{"compound": "B1 LiCl", "method": "DFT-PBE", "V/N [Å³ per atom]": 17.1, "experiment": "volume 17.00 Å³/atom (diffraction)"}
{"compound": "rock-salt SrS", "space_group": "Fm-3m", "method": "DFT-r2SCAN", "remark": "of the electrons alone, at long wavelengths", "refraction index": 2.07, "optical anisotropy Δn": 0.000, "experiment": "refractive index 2.11 (at 590 nm)"}
{"compound": "B1 NaI", "method": "DFT (LDA)", "modulus of elasticity in shear (isotropic) [GPa]": 10.8, "Young's modulus (isotropic average) [GPa]": 27.5, "aggregate Poisson's ratio": 0.279, "elastic tensor component C11 [GPa]": 44.4, "elastic tensor component C12 [GPa]": 9.0, "elastic tensor component C13 [GPa]": 9.0, "experiment": "shear modulus 8.4 GPa, Young's modulus 22 GPa, Poisson's ratio 0.27 (cubic, 293 K, polycrystal average from single-crystal data), C11 30.25 GPa, C12 9.12 GPa (cubic, single crystal)"}
{"compound": "MnGeP2", "space_group": "I-42d", "method": "r2SCAN0", "V/N [Å³ per atom]": 21.1}
{"compound": "monoclinic SmNbO4", "method": "DFT-r2SCAN", "electronic dielectric constant": 4.45}
{"compound": "aragonite-type SrCO3", "method": "PBE0", "elastic tensor component C33 [GPa]": 104, "elastic tensor component C44 [GPa]": 35.8, "elastic tensor component C66 [GPa]": 25.6}
{"compound": "α-Fe2O3", "method": "revTPSS", "formation energy [eV per atom]": -1.29, "experiment": "formation enthalpy -1.707 eV/atom (298 K, Kubaschewski thermochemical tables)"}
{"compound": "Ba3Er2P4S16", "space_group": "Pbcn", "method": "DFT (LDA)", "remark": "4f levels left out", "calculated direct gap E_g^dir [eV]": 2.19}